Computed values

MgCuAs (P4/nmm)
functional: r²SCAN
heat of formation: -0.43 eV/atom

CrTaO5 (P4/n)
functional: r2SCAN+U+rVV10
heat of formation: -2.37 eV/atom

ZrNb2H6 (Immm)
functional: r2SCAN+rVV10
heat of formation: -0.40 eV/atom

TcNi7 (Fm-3m)
functional: r²SCAN
heat of formation: 0.08 eV/atom

LiAg3O4 (Cmmm)
functional: r²SCAN
heat of formation: -0.51 eV/atom

Ta4Ir5 (I4/mmm)
functional: r²SCAN
heat of formation: -0.64 eV/atom

Li2CaBr4 (Cmmm)
functional: r²SCAN
heat of formation: -1.96 eV/atom

warwickite MgGaO(BO3)
functional: r²SCAN
heat of formation: -2.58 eV/atom

CoPt2 (I41/amd)
functional: r²SCAN
heat of formation: -0.13 eV/atom

ZrNi3Zn9 (C2/m)
functional: r²SCAN
heat of formation: -0.25 eV/atom

ordered BeSiAs0.5P1.5 (C2)
functional: HSE06
heat of formation: -0.41 eV/atom

Sb2Se3 (Pnma)
functional: HSE06+D3
heat of formation: -0.28 eV/atom
experiment: formation enthalpy -127.6 kJ/mol (orthorhombic, 298 K)

ordered Sr0.75Ca0.25O (Cmmm)
functional: r2SCAN+rVV10
heat of formation: -3.08 eV/atom

Rb2AgPS4 (P-1)
functional: HSE06+D3
heat of formation: -0.87 eV/atom

ZrNbO4 (C2/m)
functional: r2SCAN+rVV10
heat of formation: -3.19 eV/atom

KPd2Pb (Pmmn)
functional: r²SCAN
heat of formation: -0.26 eV/atom

InSn2S4 (R-3m)
functional: r²SCAN
heat of formation: -0.50 eV/atom

orthorhombic LuMnO3
functional: r2SCAN+U
heat of formation: -3.00 eV/atom

cubic Lu2O3
functional: HSE06
heat of formation: -3.68 eV/atom
experiment: formation enthalpy -1877 kJ/mol (powder, 298.15 K, assessed combustion calorimetry)

Bi16O25 (I-42m)
functional: r2SCAN+rVV10
heat of formation: -1.28 eV/atom

HfTi5N5 (Cm)
functional: r²SCAN
heat of formation: -1.82 eV/atom

NaCu4S4 (P-3m1)
functional: r²SCAN
heat of formation: -0.48 eV/atom

KCuS (Pnma)
functional: r²SCAN
heat of formation: -0.87 eV/atom

MgZr4O9 (P4/n)
functional: HSE06
heat of formation: -3.30 eV/atom